Calculated properties

| formula | space group | system | theory | remark | work function [eV] | experimental value |
|---|---|---|---|---|---|---|
| (001) cubic vanadium carbide surface | - | slab thickness = 10.3 Å | r²SCAN | - | 4.27 | VC (Fm-3m): work function = 3.85 eV (298 K) |
| (010) orthorhombic CoFe2 surface | Cmmm, no. 65 | slab thickness = 17.6 Å | DFT-LDA | - | 5.21 | - |
| (110) orthorhombic MnCoNi2 surface | Pmmm, no. 47 | slab thickness = 7.9 Å | DFT-LDA | not the ground state | 5.37 | - |
| monoclinic tungsten diphosphide (WP2) | C2/m, no. 12 | (100) surface plane, slab thickness = 7.4 Å | optB88-vdW | - | 4.97 | - |
| monoclinic ordered GeSb2S1.5Te2.5 | Pm, no. 6 | freestanding sheet, 2-layer | PW91 | doubtful | 5.34 | - |
| Ti4NbN5 | Immm | (001) surface, 7.5 Å film | GGA-PBEsol | - | 3.10 | - |
| (10-11) trigonal LaAl2Pb2 surface | P-3m1, no. 164 | slab thickness = 3.6 Å | GGA-PBE | - | 3.79 | - |
| rammelsbergite (nickel diarsenide) | - | (001) surface plane, slab thickness = 3.6 Å | r²SCAN | - | 5.32 | - |
| monoclinic tantalum diarsenide (TaAs2) | C2/m, no. 12 | (100) surface plane, slab thickness = 12.2 Å | GGA-PBEsol | - | 4.80 | - |
| (100) orthorhombic MnSTe surface | Pca2_1, no. 29 | slab thickness = 5.9 Å | GGA-PBE | - | 4.59 | - |
| (110) CuAu-type NaBi surface | - | slab thickness = 9.6 Å | GGA-PBEsol | - | 3.15 | - |
| (001) rock-salt zirconium nitride surface | - | slab thickness = 13.8 Å | GGA-PBE | - | 2.31 | ZrN (Fm-3m): work function = 3.9 eV |
| ordered GeSe0.75S0.25 | - | arsenic replacing sulfur in a sheet, 1 in every 4 substituted | GGA-PBE | - | 4.75 | - |
| Zr3CN2 | P-3m1 | (10-10) surface, 11.3 Å film | GGA-PBEsol | - | 3.56 | - |
| (11-20) rhombohedral ordered Hf0.5Zr0.5Se2 surface | R-3m, no. 166 | slab thickness = 9.9 Å | GGA-PBEsol | - | 4.94 | - |
| yttrium nitride (YN) | - | (001)-oriented slab, approx. thickness 15 Å, Ti instead of the outermost Y | DFT-LDA | doubtful | 3.85 | - |
| NbRu2Al | P4/mmm | (110) surface, 4.4 Å film | PW91 | - | 4.60 | - |
| (110) orthorhombic ordered Hf0.5Ti0.5Si2 surface | F222, no. 22 | slab thickness = 8.4 Å | GGA-PBE | - | 4.07 | - |
| (110) orthorhombic PtPdCo2 surface | Pmmm, no. 47 | slab thickness = 8.7 Å | RPBE | - | 4.86 | - |
| tetragonal CuSnO2 | P4mm, no. 99 | freestanding sheet, 3-layer | LDA+U | doubtful | 5.50 | - |
| lanthanum dicarbide (LaC2) | - | (001)-oriented slab, approx. thickness 13 Å, Si instead of the outermost C | GGA-PBE | - | 4.98 | - |
| orthorhombic MoReS4 | Pmma, no. 51 | freestanding sheet, 3-layer | optB88-vdW | - | 4.70 | - |
| (010) orthorhombic WIrO4 surface | Cmmm, no. 65 | slab thickness = 9.9 Å | GGA-PBE | - | 4.36 | - |
| (010) MnP-type zirconium monotelluride surface | Pnma, no. 62 | slab thickness = 7.5 Å | GGA-PBEsol | - | 3.81 | - |
| graphite (carbon) | P6_3/mmc, no. 194 | freestanding sheet, 3-layer | vdW-DF-cx | doubtful | 4.58 | C (graphene, P63/mmc): work function = 4.5 eV (monolayer, UPS) |
| (0001) hexagonal tungsten disilicide surface | - | slab thickness = 6.6 Å | MS2 | - | 4.35 | WSi2 (I4/mmm): work function = 4.7 eV (300 K) |
| ZrCoNiSi2 | I-4m2 | (100) surface, 5.6 Å film | DFT-LDA | - | 4.71 | - |
| (11-20) rhombohedral ordered TiPtGe0.5Si0.5 surface | R3m, no. 160 | slab thickness = 4.2 Å | GGA-PBEsol | - | 4.24 | - |
| NbC | - | (0001) film, about 9 Å thick, with Ta for the outermost Nb | GGA-PBEsol | - | 3.75 | - |
| monoclinic ZrSnSe4 | P2/m, no. 10 | freestanding sheet, 2-layer | DFT-LDA | - | 6.10 | - |
| (100) tetragonal Cu2As surface | P4/nmm, no. 129 | slab thickness = 9.6 Å | GGA-PBE | - | 4.77 | - |
| (0001) trigonal Sn3Bi2 surface | P-3m1, no. 164 | slab thickness = 21.0 Å | PW91 | - | 4.01 | - |